{"formula": "Nb₂Ta₃Al", "sg": "No. 166", "xc": "hybrid DFT (HSE06)", "calculated band gap E_g [eV]": 0.00}
{"formula": "AuSn5Sb4", "sg": "I4/mmm", "xc": "HISS", "calculated band gap E_g [eV]": 0.00}
{"formula": "Cu₂HgIn₂S₅(010) surface", "sg": "No. 8", "case": "3.9 Å thin film", "xc": "HISS", "calculated band gap E_g [eV]": 2.27}
{"formula": "Ca2IrRhO6", "sg": "C2/m", "xc": "DFT-PBEsol", "calculated band gap E_g [eV]": 0.00}
{"formula": "Cd₂Mn₃O₈(110) surface", "sg": "No. 12", "case": "10.0 Å thin film", "xc": "hybrid DFT (HSE06)", "remark": "not the ground state", "calculated band gap E_g [eV]": 2.59}
{"formula": "ordered V₂Ge₀.₅Si₀.₅N(112̄0) surface", "sg": "No. 187", "case": "4.4 Å thin film", "xc": "HSE12s", "calculated band gap E_g [eV]": 0.00}
{"formula": "HfMnCu₄Ga₂", "sg": "No. 123", "xc": "PBEsol+DMFT", "calculated band gap E_g [eV]": 0.00}
{"formula": "CoI₂O₆(001) surface", "sg": "No. 4", "case": "9.3 Å thin film", "experiment": "bulk CoI2O6 (P21): band gap = 3.7 eV (powder, optical absorption edge)", "xc": "HSE12", "calculated band gap E_g [eV]": 5.16}
{"formula": "Mg₂ZnO₃", "sg": "No. 40", "xc": "DFT (r2SCAN)", "calculated band gap E_g [eV]": 2.43}
{"formula": "MnRh₆Al₅(010) surface", "sg": "No. 65", "case": "6.3 Å thin film", "xc": "HSE12s", "calculated band gap E_g [eV]": 0.00}
{"formula": "CsClF2", "sg": "C2/m", "case": "(100) surface, 12.5 Å film", "xc": "TASK", "calculated band gap E_g [eV]": 4.69}
{"formula": "TaMoRuPt", "sg": "No. 47", "xc": "hybrid DFT (HSE06)", "calculated band gap E_g [eV]": 0.00}